Calculated properties

- PdAl2 (space group Fm-3m), +3.6% biaxial strain in the (001) plane: r²SCAN (remark: without LO-TO splitting) highest-frequency Γ mode without LO–TO splitting 316 cm^-1
- orthorhombic MgHgBeS3 (space group #44): r²SCAN me* 0.24 m0
- Zn5SSe3Te (space group R3m): vdW-DF3-opt1 cell volume per atom 23 Å³/atom
- monoclinic HfTaNb7 (space group #8): rev-vdW-DF2 theoretical band gap Eg 0.0 eV
- hexagonal NaZnP (space group #187): AM05 (remark: without LO-TO splitting) highest-frequency Γ mode without LO–TO splitting 348 cm^-1
- tetragonal Ni2CuPb (space group #139): PET-OMat-S (machine-learned potential) bulk modulus 128 GPa
- orthorhombic ZnSc2In (space group #47): r²SCAN N(E) within ~0.2 eV of EF 0.657 states/eV per atom, average vF 3.186 10⁵ m/s, orientationally averaged unscreened plasma frequency 3.312 eV, orientationally averaged ρλ figure of merit 17.35 10⁻¹⁶ Ω m²
- rhombohedral GeSi7C2 (space group #160), at 2 GPa: PBEsol+D3(BJ) N(E) within ~0.2 eV of EF 0.095 states/eV per atom
- monoclinic Ag2Au2SeS (space group #6): HSE06 calculated density 7.684 g/cm^3, mean nearest-neighbor separation 2.416 Å, average distance between S and its 4 nearest neighbours 2.421 Å, average distance between Se and its 4 nearest neighbours 2.522 Å
- monoclinic SnSi3CGe3 (space group #6): HSE06 N(E) within ~0.4 eV of EF 0.080 states/eV per atom
- tetragonal HfCl4 (space group #141): r²SCAN+SOC cell volume per atom 23 Å³/atom; vs experiment: HfCl4 (P2/c): volume 27.35 Å³/atom (diffraction)
- orthorhombic V6Mo3ZnSn2 (space group #71): GGA-PBEsol N(E) within ~0.4 eV of EF 1.084 states/eV per atom, spin polarization near the Fermi level 18.08 %, shear modulus (VRH average) 44.23 GPa, Young's modulus E in the Hill approximation 123.0 GPa, highest spin magnetic moment among all atomic sites 0.647 μ_B, Hill-averaged Poisson ratio 0.391
- cubic Pt3Al (space group #221), (001) biaxial strain, ε = -3.6%: HSE06 cell volume per atom 14 Å³/atom
- monoclinic BaSrBi2S5 (space group #8), [100]–[010] shear strain: +1.2%: TASK theoretical min. direct gap 2.165 eV
- rhombohedral CaSb2SnO6 (space group #146): TM ΔHf -1.9 eV/atom
- Ba2GeAl (space group R3m): PET-OMAD-S (machine-learned potential) minimum optical phonon frequency ω_min at the Γ point (imaginary modes negative) -97.64 cm^-1
- Be5Hf (space group P6/mmm): LDA+SOC N(E) within ~0.2 eV of EF 0.259 states/eV per atom
- rhombohedral CdScSe2 (space group #166): HISS theoretical band gap Eg 0.0 eV
- trigonal Sr2CaMg6N6 (space group #162): GGA-PBEsol cell volume per atom 14 Å³/atom
- tetragonal Ti2RuZn (space group #123), uniaxially strained by +1% along [001]: GGA-PBEsol cell volume per atom 15 Å³/atom
- cubic LiTaRuGe (space group #216): LDA theoretical band gap Eg 0.6 eV
- cubic Li2O (space group #225): r²SCAN+D3(BJ) minimum optical phonon frequency ω_min at the Γ point (imaginary modes negative) 485.2 cm^-1, orientationally averaged electronic relative permittivity εr,∞ 2.731, n∞ (orientational average) 1.653, double refraction (ne − no) 0.000; vs experiment: electronic permittivity 2.68 (infrared reflectivity), refractive index 1.644 (at 589.3 nm, 293 K)
- Al3PAs2 (space group I-4m2): SG4 minimum optical phonon frequency ω_min at the Γ point (imaginary modes negative) 82.96 cm^-1, orientationally averaged electronic relative permittivity εr,∞ 9.286, n∞ (orientational average) 3.047
- WTiS2Se2 (space group P3m1): PBEsol+SOC N(E) within ~0.2 eV of EF 0.274 states/eV per atom